Computed values

According to HSE, AlIrMoW in #216 has a Poisson's ratio (Voigt–Reuss–Hill average) of 0.288, an aggregate compressional wave velocity VP of 5.755 km/s, an isotropic aggregate VS of 3.140 km/s and a Debye temperature (elastic) of 425.6 K.
According to GGA-PBEsol, AlMg₃Y₄ in #123 has a ρ(300 K) of 84.3 μΩ·cm.
At the PET-OMAD-S (machine-learned potential) level, Al₂GaInN₄ in #160 (-3.6% equibiaxial strain in (0001)) shows an elastic strain energy of 38.79 meV per atom and an average of the two in-plane principal stresses (tension taken as positive) of -15.50 GPa.
At the MACE-MPA-0 (machine-learned potential) level, Cd₃Mg₂S₄Se in #160 shows a B0 of 50 GPa.
At the GGA-PBEsol level, O₆SeSrZr in #149 shows a Debye temperature (elastic) of 421.1 K.
At the r²SCAN level, In₂Nb₅V in #139 shows a length of lattice vector a of 4.759 Å, a unit-cell parameter c of 12.92 Å, a D_calc of 8.454 g/cc and an average nearest-neighbor distance of 2.829 Å.
Measurements on unstrained RhSn2 (I4/mcm) find a volume of 19.37 Å³/atom (diffraction). According to GGA-PBEsol, RhSn₂ in #140 (-1% equibiaxial strain in (001)) has a mean atomic volume of 19.1 Å^3/atom.
According to GGA-PBEsol, C₃SiTaTi in #44 (remark: without LO-TO splitting) has a top zone-centre optical mode of 735 cm⁻¹.
According to r²SCAN+SOC, BaCdZn in #12 (in the BaZnIn lattice) has an electronic density of states near the Fermi level (within about 0.2 eV) of 0.626 states/eV per atom.
According to PET-OMat-S (machine-learned potential), HgIn₂Te₂ in #11 has a mean atomic volume of 33.0 Å^3/atom.
At the optB88-vdW level, AtO₂Sb in #63 (-1% equibiaxial strain in (001)) (remark: doubtful: it relaxed to a cell whose proportions differ from the given one's by over 8%) shows an electronic density of states near the Fermi level (within about 0.2 eV) of 0.575 states/eV per atom, an elastic strain energy of 2.096 meV per atom and an average of the two in-plane principal stresses (tension taken as positive) of -0.955 GPa.
Experimentally, Sc2S3 (Fddd) has a formation enthalpy of -1171.5 kJ/mol (298 K). According to SCAN+rVV10, Sc2S3 in R-3c (remark: doubtful: it includes the strain energy of another functional's geometry) has a formation energy per atom of -2.23 eV/atom.
In experiments on HfO2 (P21/c), the volume is 11.53 Å³/atom (diffraction). At the PET-OMat-S (machine-learned potential) level, t-hafnium oxide shows a mean atomic volume of 11.2 Å^3/atom.
At the MACE-MPA-0 (machine-learned potential) level, Co₃Mn₂Ni₃Pt₃W in #2 shows a Hill-averaged shear modulus GH of 109.4 GPa, a Young's modulus (Voigt–Reuss–Hill average) of 280.1 GPa, a highest zone-center phonon frequency of the computed cell of 258.1 cm⁻¹, a ΔH_mix relative to MnCoPtNi (Pmmm) and WCoPtNi (Pmmm) of -28.71 meV per atom, a Poisson's ratio (Voigt–Reuss–Hill average) of 0.280 and an aggregate compressional wave velocity VP of 5.225 km/s.
At the r²SCAN level, Na3SbSe4 in I-42m shows a frequency of the lowest Γ-point optical mode (negative values denote imaginary frequencies) of 35.62 cm⁻¹, a one-third of the trace of the high-frequency dielectric tensor of 3.870, an orientationally averaged refractive index in the long-wavelength limit of 1.967 and an optical birefringence (extraordinary minus ordinary) of 0.059.
According to r²SCAN, Ga3AlSbP3 in Pm (remark: without LO-TO splitting) has a top zone-centre optical mode of 405 cm⁻¹.
At the GGA-PBEsol level, CdHg2MgTe4 in I-4 shows a computed lowest direct bandgap of 0.362 eV.
At the r²SCAN level, LiNa₅O₆ in #8 shows a formation energy per atom of -1.20 eV/atom.
According to r²SCAN, AlAs₆Ga₄Sc in #156 (in the ScGa₄AlP₆ lattice) (remark: without LO-TO splitting) has a top zone-centre optical mode of 418 cm⁻¹.
At the HSE level, AlCaCu in #129 (in the CaPtAl lattice) shows a computed electronic band gap of 0.00 eV.
At the GGA-PBEsol level, Al₃Ga₂N₅ in #160 (-3.6% equibiaxial strain in (0001)) shows an elastic strain energy of 44.86 meV per atom and an average of the two in-plane principal stresses (tension taken as positive) of -19.33 GPa.
According to r²SCAN+D3(BJ), ZrNbGe2Sb2 in P4mm has a formation energy per atom of -0.55 eV/atom.
At the HSE level, CGe₁₂Si₃ in #156 shows an electronic density of states near the Fermi level (within about 0.4 eV) of 0.037 states/eV per atom.
At the DD-r²SCANH level, Al₃As₆Ga₂In in #156 (+3% equibiaxial strain in (0001)) shows a computed lowest direct bandgap of 1.128 eV.